Computed values

crystal	space group	system	measured	method	V/N [A^3/atom]
Cs₂PbClI₅	#107	-	-	r²SCAN	45
Pd₈B₃C	#89	-	-	LDA	11
γ''-NbNi₃	#139	[001] axis strained uniaxially by -1%	unstrained NbNi3 (I4/mmm): volume 12.14 Å³/atom (diffraction)	PET-OMat-S (machine-learned potential)	12
Pd₂AuZn₃	#123	-	-	HSE06	15
PbCd₂Hg₂Se₅	#119	-	-	PBEsol	30
CuGePTe	R3m	-	-	HSE06	23
BaAuAgGe2	F222	-	-	HISS+SOC	23
YCu₄Al₂	#139	-	-	r²SCAN	15